* cubic TlI: r²SCANh computed smallest direct band-gap energy Eg,dir 2.90 eV; vs observed: TlI (Cmcm): band gap 2.79 eV
* CdIn2S4 (Fd-3m): revTPSS computed smallest direct band-gap energy Eg,dir 1.51 eV; vs observed: smallest direct gap 2.47 eV (300 K, photovoltaic effect)
* pyrite-type RuS₂, on the r2SCAN structure: DD-RSH-CAM with spin-orbit coupling computed smallest direct band-gap energy Eg,dir 1.91 eV; vs observed: smallest direct gap 1.85 eV
* ZrCl₄ (P2/c): r²SCAN+D3 computed smallest direct band-gap energy Eg,dir 3.99 eV
* SrBi₂O₆ (P-31m), on the r2SCAN structure: an optimally tuned hybrid with spin-orbit coupling computed smallest direct band-gap energy Eg,dir 3.45 eV
* Ba₄Ge₃S₉Cl₂ (P6₃): MS2 computed smallest direct band-gap energy Eg,dir 3.29 eV; vs observed: band gap 2.91 eV (hexagonal)
* Li2In2SiSe6 (Cc): B3LYP computed smallest direct band-gap energy Eg,dir 2.74 eV; vs observed: band gap 2.54 eV (powder)
* zinc-blende CdS (F-43m): HSE06 computed smallest direct band-gap energy Eg,dir 2.10 eV; vs observed: band gap 2.37 eV (zincblende)